When a Zr$_2$V$_3$Si$_4$(10-2) slab in P2$_1$/c is calculated with r2SCAN meta-GGA, the workfunction is 3.52 eV.
We ran DFT (PBEsol) on Ti$_2$Sn in I4/mcm and found that its net spin moment is 0.00 μ_B/atom.
We ran a hybrid's calculation of manganese's light (HSE06 ΔSCF on r2SCAN+U's structure, scaled to measurement) on Tl$_2$Ca$_3$Br$_8$ in C2/m and found that its Mn²⁺ emission energy is 1.992 eV.
We ran r2SCAN meta-GGA on Fe$_3$Sn in Pm-3m and found that its ρ$_{calc}$ is 8.49 g/cm^3, its ΔE vs. competing phases is 92 meV atom⁻¹, its cohesive energy (E$_{coh}$) is 4.22 eV atom⁻¹ and its DOS(E$_F$) is 0.39 per eV per atom.
We ran r2SCAN+U on a LuVO$_3$ perovskite(121) slab and found that its ΔE_H* (anion site) is -0.26 eV.
We ran r2SCAN+U with 3.5 eV on V on the (10-14) surface of calcite-type VBO3 in R-3c (on: cation, u: V 3.5) and found that its energy of adsorption of CO at a metal or metalloid ion site is -0.67 eV, its energy of adsorption of H$_2$O at a metal or metalloid ion site is -1.28 eV and its relative energy of adsorption ΔE$_{ad}$(CO) − ΔE$_{ad}$(H$_2$O) at a surface metal or metalloid ion is 0.61 eV.
When TaBSe in R-3m is calculated with rev-vdW-DF2, the V/N is 15.0 Å³/atom.
We ran r2SCAN meta-GGA on interstitial H (H$_{\mathrm{i}}$) in Sc$_5$As$_4$Te in Immm and found that its binding energy of a single interstitial H atom is -0.98 eV, its ΔV on adding one H atom is 3.3 Å^3 and its H-induced change in net cell magnetic moment (one atom added) is 0.00 Bohr magnetons.
We ran vdW-DF3-opt2 on La$_2$PBr$_2$ in P-3m1 and found that its V/N is 30.9 Å³/atom.
When GdVO4 in I41/amd is calculated with r2SCAN (on a learned potential's structures, which DFT didn't relax again where its forces were small, with any size correction from that potential's own relaxations), the 3D percolation barrier for interstitial H migration is 0.597 eV.
When Lu$_2$MoO$_6$ in C2/c is calculated with HSE06 hybrid DFT, the static dielectric constant is 17.9.
When Zn8ScGa15O32 in R-3m is calculated with r2SCANh, the net spin moment is 0.00 μ_B/atom.
When a neutral Al vacancy (V$_{\mathrm{Al}}$) in Sc$_3$Ag$_4$Al$_4$ in Immm is calculated with r2SCAN meta-GGA, the net moment change per monovacancy (ΔM$_{vac}$) is 0.00 Bohr magnetons.
When Sc$_2$MoO$_6$ in P321 is calculated with r2SCAN+rVV10, the ρ$_{calc}$ is 4.51 g/cm^3, the ΔE vs. competing phases is 8 meV atom⁻¹ and the cohesive energy (E$_{coh}$) is 6.63 eV atom⁻¹.
In the lab, CaSnO3 (Pnma) shows a density of 5.572 g/cm³ (perovskite type, X-ray cell volume). We ran r2SCAN+U on perovskite CaSnO$_3$ and found that its ρ$_{calc}$ is 5.55 g/cm^3 and its ΔE vs. competing phases is -24 meV atom⁻¹.
When W$_3$Ru$_5$B$_2$ in P2/m (spin polarisation off) is calculated with r2SCAN meta-GGA, the V/N is 12.8 Å³/atom.